Au by WC -> mean atomic volume 17 A^3/atom; vs experiment: volume 16.88 Å³/atom (293 K, diffraction)
YAu5 [P6/mmm] by GGA-PBEsol -> formation energy -0.4 eV/atom